Computed values

In2Al2NAs3 (P3m1), in the unit cell of In2Al2NP3 | PET-MAD-S 1.6 (machine-learned potential) | min. optical phonon freq. at Γ (imag. as negative) 40.58 cm^-1
B11 TiAg (P4/nmm) | GGA-PBEsol (remark: doubtful) | Fermi-surface average of v_F 3.969 10⁵ m/s
SrLaIr2P2 (P-3m1) | vdW-DF3-opt2 | calculated energy gap 0.00 eV
BaAl2Te4 (I422) | TASK | calculated energy gap 3.01 eV
Ga3Al2P2Sb3 (R3m), +4.5% [11-20]/[1-100] shear strain | r²SCAN | mean nearest-neighbour distance 2.483 Å | shortest center-to-vertex distance in the P coordination polyhedron 2.372 Å | longest P bond length in the first coordination shell 2.523 Å
Au3InSb2 (I4/mmm) | HSE | min. optical phonon freq. at Γ (imag. as negative) 15.30 cm^-1
FrTl2NbS4 (I-42m) | GGA-PBEsol | E_form -0.81 eV per atom
ZnAlBO4 (I-4), external pressure of 8 GPa | DD-r²SCANH | calculated smallest valence-to-conduction band gap at the same k-point 8.631 eV
Ba2TiMnSe6 (P-3m1), +2.25% biaxial strain in the (0001) plane, other dimensions held | GGA-PBEsol (remark: not the ground state) | electronic density of states near the Fermi level (within about 0.2 eV) 0.319 states/eV per atom | spin polarization P close to the Fermi level -4.78 % | largest on-site spin moment 2.721 μB | energy relative to the unstrained structure 7.359 meV per atom | average in-plane stress (tensile positive) 2.048 GPa
Mg2ZnCu2O5 (Imm2) | LDA | electronic density of states near the Fermi level (within about 0.2 eV) 0.302 states/eV per atom | spin polarization P close to the Fermi level -96.22 % | largest on-site spin moment 0.565 μB
Rb2SrIn (P4/mmm) | PET-OMat-S (machine-learned potential) | min. optical phonon freq. at Γ (imag. as negative) 39.31 cm^-1
Ti3S2Se2Te2 (P3m1) | r²SCAN+D3(BJ) (remark: without LO-TO splitting) | highest phonon wavenumber at q = 0 (without LO–TO splitting) 358 cm^-1
CoNiGeSi3 (R3m), uniaxial [0001] strain of +1.6%, laterally clamped | r²SCAN (remark: without LO-TO splitting) | highest phonon wavenumber at q = 0 (without LO–TO splitting) 365 cm^-1
BeCdSn2Bi4 (I-4) | GGA-PBEsol | V/N 33.7 A^3/atom
delafossite silver aluminate (R-3m), biaxially strained by -1% in the (0001) plane | LAK | calculated energy gap 1.90 eV; vs experiment: unstrained AgAlO2 (3-layer polytype, R-3m): band gap 3.2 eV (powder, diffuse reflectance)
AgCNS (Pnnm), -1.5% biaxial strain in the (001) plane | DD-RSH-CAM | calculated smallest valence-to-conduction band gap at the same k-point 4.984 eV
CuSc2ZrO (P4/mmm) | HSE | min. optical phonon freq. at Γ (imag. as negative) 106.3 cm^-1
Sr2PdPtH8 (C2/m) | HSE12+SOC | V/N 12.4 A^3/atom
Ge3S2Se3Te (P3m1), in the unit cell of Hf3S2Se3Te | r²SCAN+rVV10 (remark: without LO-TO splitting) | highest phonon wavenumber at q = 0 (without LO–TO splitting) 321 cm^-1
V5Pt (C2/m) | r²SCAN | V/N 13.4 A^3/atom
Ba2LaNbO6 (C2/m), uniaxial strain ε = +2% along [010] | r²SCAN | calculated smallest valence-to-conduction band gap at the same k-point 3.678 eV
NiCu2 (C2/m) | HSE | electronic density of states near the Fermi level (within about 0.2 eV) 0.313 states/eV per atom
MgCdS2 (I-42d) | r²SCAN | V/N 24.0 A^3/atom
Pd5PtSn2 (I4/mmm) | optB88-vdW | E_form -0.48 eV per atom